crystal	symmetry	system	theory	remark	result	measured
NS2	Im-3	-	rev-vdW-DF2	-	V/N 20 Å³/atom	-
ReVSe4	Cm	under 2 GPa pressure	r²SCAN+D3(BJ)	-	a-axis length 12.71 angstrom; unit cell dimension b 3.227 angstrom; c-axis length 5.787 angstrom; crystal density 7.924 g/cm^3; ⟨dNN⟩ 2.472 angstrom; shortest Se–neighbor distance in the first coordination shell 2.429 angstrom	-
PbAg8	I4/mmm	-	DFT (PBEsol)	-	V/N 18 Å³/atom	-
PtCo2	P-3m1	+1% (0001) biaxial strain	PBEsol+SOC	-	net magnetization 1.2 μ_B/atom	-
VZr3CN3	P4/mmm	with the lattice vectors of Zr3HfCN3	HSE06 hybrid DFT	-	net magnetization 0.3 μ_B/atom	-
InVF3	Pm-3m	-	MACE-MPA-0 (machine-learned potential)	-	VRH shear modulus G 29.38 GPa; E_VRH 76.44 GPa; ν_VRH 0.301; longitudinal acoustic velocity (polycrystalline average) 4.698 km/s; vt (polycrystal) 2.507 km/s; θD from elastic constants 332.1 K	-
TiZr2S3Se3	R3	under uniaxial strain of -1% in the [11-20] direction	HSE06+D3	-	calculated energy gap 0.8 eV	-
ZnIrFeTi	F-43m	++−− spin pattern	MGGAC	-	DOS within ~0.4 eV of EF 0.751 states/eV per atom; maximum site-projected spin moment 2.631 Bohr magnetons	-
C2N4O4S3	C2/c	at 3 GPa	rVV10	doubtful	CBM effective mass 2.40 m_0	-
InAlPt4Hf4Sb2	I-4	-	r2SCAN meta-GGA	-	V/N 21 Å³/atom	-
ZrCuNaSe3	Cmcm	-	DFT (PBEsol)	-	V/N 21 Å³/atom	-
InAsS4	I-4	-	DFT (PBEsol)	-	V/N 25 Å³/atom	-
GeSiO4	C2221	-	DFT (PBEsol)	-	static k value 5	-
W3Ru2	R-3m	-	DFT (PBEsol)	-	softest optical mode frequency at q = 0 (negative if unstable) 29.67 cm-1	-
MnCdSe2	Cm	+0.8% (001) biaxial strain	DFT (PBEsol)	-	CBM effective mass 0.15 m_0	-
CuNi2Rh4Co	P4mm	-	DFT (PBEsol)	-	ΔHf 0.1 eV per atom	-
CoNiCu4Al4	Cm	-	MS1	-	calculated energy gap 0.0 eV	-
Au2Pt9Mn	P4/mmm	ε_biax = +1.5% in the (100) plane, all other strains zero	OFR2	-	DOS within ~0.4 eV of EF 0.955 states/eV per atom; spin polarisation of the electronic states near the Fermi level 5.18 %; maximum site-projected spin moment 3.887 Bohr magnetons	-
Mg3Cd2HgSe6	P3m1	-	DFT (PBEsol)	-	V/N 27 Å³/atom	-
CuNiCr2	P4/mmm	-	r2SCAN meta-GGA	-	DOS within ~0.4 eV of EF 1.037 states/eV per atom; maximum site-projected spin moment 2.761 Bohr magnetons; μ_orb of the most magnetic element -0.006 Bohr magnetons	-
Ni3Pt4Mo	I4/mmm	-	DFT (PBEsol)	-	ΔHf -0.2 eV per atom	-
Cu4Ru2NbTa	Pmm2	-	DFT (PBEsol)	-	V/N 13 Å³/atom	-
GeSe2	I-42d	under 6 GPa pressure	r2SCAN meta-GGA	-	calculated minimum direct band gap 1.729 eV	GeSe2 (P21/c) at ambient pressure: band gap 2.5 eV (crystalline)
Mn3B4	Immm	+2% biaxial strain in the (010) plane	r2SCAN meta-GGA	-	net magnetization 1.0 μ_B/atom	-
AlGaSrSe4	P4/nbm	-	HSE06 hybrid DFT	-	a-axis length 7.806 angstrom; c-axis length 6.230 angstrom; crystal density 4.377 g/cm^3; ⟨dNN⟩ 2.524 angstrom	-
RhMnZr2	Cmmm	-	PBEsol+DMFT	-	max. long-lived d moment (PM state) 0.283 Bohr magnetons; largest instantaneous d-electron local moment 1.867 Bohr magnetons; quasiparticle mass renormalisation 1.223	-
AuPt5	C2/m	at 16 GPa	HSE06 hybrid DFT	-	DOS within ~0.2 eV of EF 0.977 states/eV per atom	-
Mo3Mn5	P4/mmm	-	LDA (VWN)	-	calculated energy gap 0.0 eV	-
MnAu5Ag4	P2/m	-	DFT (PBEsol)	not the ground state	bulk modulus 143 GPa	-
S	P41212	under 4 GPa pressure	HSE06+D3(BJ)	-	V/N 18 Å³/atom	S (Fddd) at ambient pressure: volume 25.78 Å³/atom (diffraction)
Ag3Ni12Mn	P4/mmm	-	DFT (PBEsol)	-	elastic stiffness constant C13 159.7 GPa; elastic stiffness constant C33 260.7 GPa; elastic stiffness constant C44 118.0 GPa; maximum site-projected spin moment 3.066 Bohr magnetons; ν_VRH 0.311; longitudinal acoustic velocity (polycrystalline average) 5.606 km/s	-
CH8AsN3O4	P21/c	under 2 GPa pressure	DSH	-	calculated energy gap 8.1 eV	-